Simulation summary

PBEsol gives InAlTe3 [R3c] a computed band gap of 0.00 eV. Measurements on unstrained BeS (F-43m) find a band gap of 5.5 eV. DD-r2SCANH predicts that zinc-blende BeS ((001) plane strained biaxially by +3%, remaining dimensions unchanged) has a computed band gap of 4.59 eV. r2SCAN+SOC gives Sn$_{7}$Ge$_{4}$Si [P3m1] a computed band gap of 0.00 eV. LDA predicts that MoCrSi$_{3}$C$_{5}$ [R3m] has a computed band gap of 0.00 eV. optB88-vdW predicts that NSe$_{2}$O [P$\bar{1}$] (under 0.5 GPa pressure) has a computed band gap of 0.83 eV. In experiments on unstrained MgBi2O6 (P42/mnm), the optical gap is 1.61 eV (diffuse reflectance). PBEsol predicts that MgBi2O6 [P42/mnm] (+2% uniaxial strain along [001]) has a computed band gap of 0.00 eV. HSE06 predicts that Cd$_{2}$Ge$_{2}$AsP$_{3}$ [C2] (ε = +2% along [100], all other strain components zero) has a computed band gap of 1.21 eV. HSE06 predicts that Zn$_{3}$Mg$_{2}$S$_{4}$Se [R3m] has a computed band gap of 3.00 eV. DD-r2SCANH gives B$_{3}$As$_{2}$Sb [Imm2] (ε = +3% along [010], all other strain components zero) a computed band gap of 1.21 eV. Experiment gives unstrained Ag (Fm-3m) a band gap of 0 eV (a metal, no gap). HSE06 gives hcp Ag [P6$_{3}$/mmc] (under biaxial strain of -1% in the (11$\bar{2}$0) plane) a computed band gap of 0.00 eV. HSEsol predicts that Cu$_{2}$HfSc$_{2}$ [P$\bar{3}$m1] has a computed band gap of 0.00 eV. Experiment gives unstrained SnCu3 (Cmcm) a band gap of 0 eV (metallic, no gap). HSE06 gives SnCu$_{3}$ [P6$_{3}$/mmc] ((0001) plane strained biaxially by +2%, remaining dimensions unchanged) a computed band gap of 0.00 eV.